First-principles data

| Crystal | Symmetry | Case | observed | Theory | Remark | Cell volume per atom [Å3/atom] |
|---|---|---|---|---|---|---|
| tetragonal ThCo2Ge2 | #129 | - | - | PBEsol | - | 16.0 |
| aphthitalite (K3NaS2O8) | - | under 2.5 GPa pressure | K3NaS2O8 (P-3m1) at ambient pressure: volume 14.59 Å³/atom (diffraction) | PBEsol | - | 13.6 |
| tetragonal Mg2CdSnO4 | #99 | - | - | MACE-MPA-0 (machine-learned potential) | - | 14.7 |
| orthorhombic Fe3CoNi8 | #47 | -1.2% (001) biaxial strain | - | MACE-MPA-0 (machine-learned potential) | - | 11.1 |
| trigonal ScInGaN3 | #156 | +0.75% uniaxial deformation along [1-100] | - | PBE | - | 14.2 |
| hexagonal NbMoN2 | #187 | -1% (0001) biaxial strain | - | r²SCAN | - | 10.3 |
| trigonal InGaAl4N6 | #156 | - | - | PBE | - | 11.7 |
| wurtzite GaAs | - | +2.4% uniaxial deformation along [11-20] | unstrained GaAs (F-43m): volume 22.59 Å³/atom (diffraction) | PBEsol | - | 23.0 |
| monoclinic SbNiTe3 | #12 | under 4.5 GPa pressure | - | rVV10 | - | 26.3 |
| AgAl | P-6m2 | - | AgAl (R-3m): volume 17.18 Å³/atom (diffraction) | MACE-MPA-0 (machine-learned potential) | - | 16.9 |
| InAgO | Cmme | - | - | BLYP | doubtful: it relaxed to a cell whose proportions differ from the given one's by over 8% | 23.2 |
| monoclinic Ti2InCN2 | #8 | +1% uniaxial deformation along [100] | - | PET-OMat-S (machine-learned potential) | - | 11.1 |